Calculated properties

Crystal	Symmetry	Case	Functional	Result	measured
D024 TiPt3	-	+1% isotropic strain within the (10-10) plane	r2SCAN	volume 15.3 Å³ per atom	unstrained TiPt3 (P-3m1): volume 14.61 Å³/atom (diffraction)
ScInSeTe2	R-3m, rhombohedral	-	r2SCAN+D3(BJ)	energy of formation -0.99 eV per atom	-
Ge2C3	Imma, orthorhombic	-	r2SCAN+D3(BJ)-ATM	density of states within about 0.2 eV of the Fermi level 0.251 states/eV per atom	-
Nb4Mo3Ir2	P-3m1, trigonal	-	MS-PBEl	density of states within about 0.2 eV of the Fermi level 0.865 states/eV per atom	-